First-principles data

Crystal & Symmetry & Theory & Remark & Calculated band gap [eV] & measured \\
\hline
NaCaCuF6 & P-31c & HSE06 & - & 4.2 & - \\
monoclinic K4Sr2TiP4 & Cc & r2SCAN+rVV10 & - & 1.6 & - \\
cubic U3Ni3Sb4 & I-43d & HSE06 & - & 0.9 & band gap 0.27 eV (Y3Au3Sb4 type, polycrystal, thermal gap from exp(Eg/2kT) above about 230 K, resistivity and Hall effect) \\
CaTaO2N & I4/mcm & HSE06 & - & 2.3 & CaTaO2N (perovskite, Pnma): optical gap 2.4 eV (powder, from absorption onset wavelength, diffuse reflectance) \\
SrLaAg4 & Immm & r2SCAN & - & 0.0 & - \\
rhombohedral Na6AgF12 & R-3 & HSE06 & - & 1.9 & - \\
Rb2TbDyS4 & P2/m & HSE06 & 4f levels left out & 3.2 & - \\
rhombohedral Na6MoBr12 & R-3 & HSE06 & - & 1.3 & - \\
triclinic Na2Ir(OH)6 & P-1 & HSE06 & - & 2.0 & - \\
trigonal Rb3PuNb2O8 & P-3m1 & HSE06 & - & 3.1 & - \\
Ca7SeBr12 & R-3 & HSE06 & - & 5.4 & - \\
monoclinic Bi2MnS4 & C2/m & HSE06 & - & 1.9 & - \\
cubic V3Fe5 & Im-3m & r2SCAN & - & 0.0 & - \\
IOF3 & P212121 & GW (G₀W₀@r2SCAN) & - & 6.3 & - \\
monoclinic MgAlF5 & C2/c & r2SCAN & - & 8.1 & - \\
monoclinic RbCoVCl6 & C2 & HSE06 & - & 3.0 & - \\
orthorhombic Ca3MnN4 & Pmn21 & HSE06 & - & 1.3 & - \\
orthorhombic Mn2Co2GaGe & Pmc21 & r2SCAN & - & 0.0 & - \\
monoclinic Sc5NpN6 & C2/m & r2SCAN & - & 0.0 & - \\
cubic perovskite caesium tin chloride & - & HSE06 & - & 1.1 & optical gap 2.83 eV (at room temperature, by diffuse reflectance, on a powder) \\
monoclinic C6H8O3 & P21/c & r2SCAN+rVV10 & - & 4.0 & - \\
triclinic Na3Np2NbN6 & P-1 & HSE06 & - & 1.0 & - \\
tetragonal Sr2TiRuO6 & P4/mmm & HSE06 & - & 0.0 & - \\
monoclinic KNd3Te8 & P21/c & HSE06 & 4f levels left out & 0.9 & - \\